Computed values

Compound  Space group  Method  Remark  Energy of formation [eV per atom]  experiment
triclinic cupric tungstate  P1̄, triclinic  RPBE  it relaxed far from the starting structure  -1.5  formation enthalpy -1105 kJ/mol (298 K)
o-silicon monophosphide  -  r²SCAN  -  -0.2  formation enthalpy -61.9 kJ/mol (298 K)
epsilon-tellurium(IV) iodide  -  r²SCAN+D4  -  -0.1  TeI4 (phase not stated): formation enthalpy -42 kJ/mol, or -0.0871 eV/atom (298 K, e.m.f. of galvanic cells)
beta-PbO2  P42/mnm  HSE  -  -0.8  formation enthalpy -277 kJ/mol (rutile, 298 K)
Rb4Ge(P2Se6)2  Pca21  rev-vdW-DF2  -  -0.5  -
lorandite (TlAsS₂)  -  r²SCAN  -  -0.3  -
shandite Sn₂Co₃S₂  -  r²SCANh  -  -0.3  -
B2 IrAl  Pm-3m  HSEsol  -  -1.2  formation enthalpy -0.961 eV per atom (give or take 0.018, by direct synthesis calorimetry)
calcite calcium carbonate  -  GGA-PBEsol  -  -2.3  formation enthalpy -1207.6 kJ/mol, or -2.5032 eV/atom (298 K)
IrSe₂ (iridium(IV) selenide)  Pnma, orthorhombic  B3LYP  -  -0.4  -
C15 Co₂Sc  -  PBE0  -  -0.2  formation enthalpy -97.49 kJ/mol (powder, direct synthesis calorimetry)
Au₃Ho  Pmmn, orthorhombic  revPBE+D3  -  -0.7  -
C-type dysprosium(III) oxide  -  optB86b-vdW  -  -3.8  formation enthalpy -1863 kJ/mol (C-type, 298.15 K)
Cr₂(SO₄)₃ (chromium(III) sulphate)  R3̄, rhombohedral  optB86b-vdW  -  -1.6  formation enthalpy -695.7 kcal/mol (298 K)
perovskite samarium scandium oxide  -  vdW-DF3-opt2  -  -3.8  -
CaC₂ (calcium dicarbide)  I4/mmm, tetragonal  HSE  -  0.0  formation enthalpy -62.7 kJ/mol (298 K)
HgYCsSe₃  Cmcm, orthorhombic  r²SCAN, corrected for spin-orbit coupling  -  -1.5  -
N₆H₂₄Sb₄S₃O₁₂F₁₂  P3, trigonal  r²SCAN+D4  -  -1.3  -
MnCu₆La₄S₁₀  P1̄, triclinic  GGA-PBEsol  -  -1.2  -
KSb₅S₈  Pc, monoclinic  r²SCAN  -  -0.5  -
D019 lanthanum trialuminide  -  B3LYP  -  -0.6  formation enthalpy -176 kJ/mol (powder, direct calorimetry)
WOCl₄ (tungsten tetrachloride oxide)  I4, tetragonal  GGA-PBE  -  -1.2  formation enthalpy -671 kJ/mol, or -1.16 eV/atom (298 K)
SnCdNa₂S₄  C2, monoclinic  OFR2  -  -0.8  -
CrB-type NiZr  -  r²SCAN  -  -0.5  formation enthalpy -101 kJ/mol (give or take 0.016, by direct synthesis calorimetry)